First-principles data

Bi2Sb2Se3Te3 [Pm]; PBE+D3(BJ) (remark: doubtful: the gap is so narrow that the bands may be inverted); electron effective mass: 0.11 m_0
3R-MoS2 [R3m], freestanding sheet, 1 ML; r2SCAN (remark: doubtful: it includes the strain energy of another functional's geometry); formation energy per atom: -1.0 eV per atom
Pt3S2Se4 [C2/m]; PBEsol; a: 11.60 Å; b lattice parameter: 3.694 Å; cell parameter along the c axis: 8.037 Å
MnP4Rh [P2/m], (110) facet, 9.7 Å thick layer; r2SCAN; density of states within about 0.2 eV of the Fermi energy: 0.311 states/eV per atom; DOS spin polarization near EF: -14.50 %; largest atomic spin magnetic moment: 3.160 μ_B
Ba2SrO3 [P-3m1], La substituting for Ba, 12.5% La; PW91 (remark: doubtful); total magnetization of the cell: 0.322 μ_B; largest atomic spin magnetic moment: 0.022 μ_B
C [I4_1/amd], substitutional P, -1% biaxial strain in the (001) plane, 1/32 doping; PBEsol; a: 2.490 Å; cell parameter along the c axis: 3.657 Å; avg. dopant–NN distance (4 neighbors): 1.700 Å; change in average atomic volume: 2.554 %
SbScSe2Te [R3m]; HSE06; calculated Eg (direct): 0.754 eV
ZrScAgHg5 [Amm2]; r2SCAN; mean nearest-neighbour (NN) distance of silver for a coordination number of 12: 3.080 Å
AgCdSb3 [I4mm], sheet, 1 layer; rVV10; cleaving energy: 0.5 J/m²
C4HfMo2Zr [C2/m], (010) facet, 7.9 Å thick layer; PBEsol; work function: 3.7 eV
CdI2-type Se2Sn, As atom occupying a Se lattice site, 1 in every 18 substituted; PET-MAD-S 1.6+D3(BJ) (machine-learned potential) (remark: doubtful: it relaxed to a cell whose proportions differ from the given one's by over 8%); energy of substitution: 1.7 eV
Al2CTe [R3m], (11-20) facet, 7.3 Å thick layer; HSE06@PBE; calculated Eg (direct): 1.658 eV
3R-NbS2, freestanding sheet, 3-layer slab; PBE; density of states within about 0.2 eV of the Fermi energy: 0.856 states/eV per atom
GaIn3Sb4 [Cm]; PET-OMat-S (machine-learned potential); isotropic shear modulus μ (Hill approximation): 18.13 GPa; E_Hill: 46.71 GPa; Voigt-Reuss-Hill Poisson ratio ν_VRH: 0.288; Vickers hardness HV from an empirical formula: 2.737 GPa; vL (polycrystal): 3.372 km s⁻¹; transverse elastic wave velocity in the polycrystal: 1.839 km s⁻¹
In2PAs [P3m1], (11-20) surface, 4.3 Å film; HSE03; electron affinity: 3.4 eV
wurtzite GaP [P6_3mc]; PBE0@PBE; calculated max. energy gap near EF: 2.681 eV; calculated E_gap (HOMO-LUMO): 2.681 eV [expt.: GaP (P63mc): band gap 2.19 eV (nanostructure, film, 10 K, photoluminescence excitation)]
BiGa, (110)-oriented film, approximately 11 Å thick, with Sb on the outermost Bi sites; r2SCAN; electron affinity: 4.3 eV
Hf4Ta3NbRe4 [P2/m]; TPSS; calculated electronic band gap: 0.0 eV
CrGeMoSi [P2_1], (001) facet, 4.8 Å thick layer; PBE; calculated electronic band gap: 0.0 eV
FTeY [P4/nmm], (100) facet, 12.2 Å thick layer; PBE; ⟨dNN⟩: 2.545 Å; height difference between the highest and lowest nuclei in the film: 11.97 Å; shortest interatomic contact: 2.224 Å
Al2As3GaIn3P3 [P31m]; PBE+D3(BJ); atomic volume: 24 Å3/atom
GeO4Sn [P-42_1m], (100) facet, 7.0 Å thick layer; PBE; ⟨dNN⟩: 1.908 Å; height difference between the highest and lowest nuclei in the film: 6.778 Å; shortest interatomic contact: 1.822 Å
B1 CaSe, (001) facet, 11.8 Å thick layer; PBEsol; surface energy: 0.4 J/m²
GaIn3Se2Te2 [P3m1], Bi atom occupying a Te lattice site (site 1 of 2), 1 in every 8 substituted; r²SCAN+D3(BJ) (remark: doubtful: the moment doesn't fit the electron count, so bands are partly filled on this k-mesh); calculated E_gap (HOMO-LUMO): 0.000 eV
orthorhombic tridymite (O2Si) [C222_1], (110) facet, 4.4 Å thick layer; LDA; calculated Eg (direct): 5.376 eV [expt.: bulk O2Si (P42/mnm): optical gap 8.75 eV (single crystal, 290 K, optical absorption threshold)]
C2TiZr [R-3m], Hf atom occupying a Zr lattice site, 1 in every 7 substituted; PBE; a: 3.208 Å; cell parameter along the c axis: 15.62 Å; avg. dopant–NN distance (6 neighbors): 2.299 Å; change in average atomic volume: -0.315 %
STeZn2 [P3m1], Al atom occupying a Zn lattice site (next to 4 Te), 25% Al doping; r2SCAN; a: 4.042 Å; cell parameter along the c axis: 13.87 Å; avg. dopant–NN distance (4 neighbors): 2.683 Å
CrSn2 [P6_422], (0001) facet, 7.4 Å thick layer; PBEsol; surface energy: 0.6 J/m²
Al4As3F3 [Cm], (010) facet, 7.9 Å thick layer; PBE; surface energy: 0.5 J/m²
AlRu3Ti2 [P-3m1]; LDA (remark: doubtful: it includes the strain energy of another functional's geometry); excess enthalpy over a mechanical mixture of Pm-3m RuAl and Pm-3m RuTi: -60.90 meV/atom
InGaMgO4 [R3m], (11-20) surface, 6.7 Å film; LDA; calculated electronic band gap: 1.8 eV
beta-Mn2V2O7 [C2/m], Fe substituting for Mn, 1 in 6; PBE (remark: not the ground state; doubtful: the moment doesn't fit the electron count, so bands are partly filled on this k-mesh); total magnetization of the cell: 29.16 μ_B; largest atomic spin magnetic moment: 3.823 μ_B